{"formula": "CdF2", "sg": "P42/mnm", "case": "-2.4% biaxial strain in the (001) plane", "measured": "unstrained CdF2 (Fm-3m): smallest direct gap = 8.4 eV", "xc": "PBEsol", "theoretical smallest direct gap [eV]": 2.716}
{"formula": "Al2AsSb", "sg": "R3m", "xc": "GW (G0W0@PBE)", "theoretical smallest direct gap [eV]": 1.321}
{"formula": "Zr3CN", "sg": "R3c", "xc": "PBE", "density of states within about 0.2 eV of the Fermi level [states/eV per atom]": 0.780}
{"formula": "intermetallic Co4Ti3Al", "sg": "Im-3m", "xc": "MACE-MPA-0 (machine-learned potential)", "bulk modulus [GPa]": 165}